DFT results

Task: estimate the r2SCAN result for Cs4Ni3PtO8 (Cm).
Answer: calculated least direct gap 0.60 eV

Q: What does r²SCAN0 give for cubic fluoroperovskite RbBeF3?
A: The calculated least direct gap is 11.26 eV, the density is 4.65 g/cm³ and the energy above competing phases is 434 meV/atom.

Q: What does HSE06 give for defect chalcopyrite HgIn2Te4?
A: The calculated least direct gap is 1.30 eV.
In experiments on HgIn2Te4 (I-4), the band gap is 0.86 eV.

Q: What does HSEsol give for BaBeSi2Te6 (P1)?
A: The calculated least direct gap is 2.04 eV and the density is 5.23 g/cm³.

Q: What does r²SCAN+U give for LiAlCrVO7 (P1)?
A: The calculated least direct gap is 1.01 eV.

Task: estimate the HSE06 result for KNaCuAs (Amm2).
Answer: calculated least direct gap 1.65 eV

Q: What does HSE06 give for TlAgP2S6 (P-31c)?
A: The calculated least direct gap is 1.23 eV.

Q: What does HSE06 give for TlBiSeBr2 (Pnma)?
A: The calculated least direct gap is 2.34 eV.

Q: What does r2SCAN give for BaSr2RuO6 (P2_1)?
A: The calculated least direct gap is 0.20 eV.

Task: estimate the r²SCANh result for CaLaH5 (P3m1).
Answer: calculated least direct gap 2.89 eV, density 3.34 g/cm³ and energy above competing phases 133 meV/atom

Task: estimate the HSE06 result for SrCu2(BO3)2 (I-42m).
Answer: calculated least direct gap 3.97 eV

Q: What does PBE0 give for LiLuO2 (I4_1/amd)?
A: The calculated least direct gap is 6.48 eV, the density is 7.40 g/cm³ and the energy above competing phases is 14 meV/atom.

Task: estimate the HSE06 result for Cd(OH)2 (Cmc2_1).
Answer: calculated least direct gap 3.21 eV

Task: estimate the HSE06 result for Nb3TeI4Br3 (P3m1).
Answer: calculated least direct gap 1.46 eV

Q: What does HSE06 give for K2NaAgTe2 (P-4m2)?
A: The calculated least direct gap is 2.07 eV.

Task: estimate the HSE06 result for VSbO4 (I4_1md).
Answer: calculated least direct gap 2.32 eV

Task: estimate the HSE06 result for CsMgTaO4 (I-4).
Answer: calculated least direct gap 5.70 eV

Q: What does HSE06 give for AuVCl6 (P-1)?
A: The calculated least direct gap is 0.94 eV.

Task: estimate the r2SCAN result for MnCrVSe3 (Cc).
Answer: calculated least direct gap 0.31 eV

Task: estimate the rev-vdW-DF2 result for HPO2F2 (Cmc2_1).
Answer: calculated least direct gap 5.80 eV

Task: estimate the HSE06 result for CsNaZrF6 (Cmc2_1).
Answer: calculated least direct gap 9.23 eV

Task: estimate the PBE result for Na4NbO4Cl (P-1).
Answer: calculated least direct gap 4.10 eV

Q: What does HSE06 give for delafossite CuScO2 (R-3m)?
A: The calculated least direct gap is 3.64 eV.
Experimentally, it has an optical gap of 3.88 eV (3-layer polytype, powder, UV-vis absorption spectra).

Task: estimate the r2SCAN result for CsCaSb (P4/nmm).
Answer: calculated least direct gap 2.25 eV

Q: What does HSE06 give for KCrO2F3 (Pmm2)?
A: The calculated least direct gap is 2.85 eV.

Task: estimate the PBE0 result for Mn2TaAs2F3 (C2).
Answer: calculated least direct gap 2.21 eV and density 5.49 g/cm³

Task: estimate the HSE06 result for GeO (R3m).
Answer: calculated least direct gap 2.21 eV

Q: What does HSE06 give for Na5GaO4 (Pmmn)?
A: The calculated least direct gap is 3.92 eV.

Task: estimate the r2SCAN result for NaMn5O8 (Cm).
Answer: calculated least direct gap 0.83 eV

Task: estimate the r²SCAN+U result for Na2Ni3(PO4)2(OH)2 (C2/m).
Answer: calculated least direct gap 4.05 eV

Q: What does HSEsol give for NaCuSnSe2 (P4/nmm)?
A: The calculated least direct gap is 0.54 eV, the density is 5.50 g/cm³ and the energy above competing phases is 36 meV/atom.

Q: What does r²SCAN+U give for CsCuTiF7 (Cmcm)?
A: The calculated least direct gap is 1.45 eV.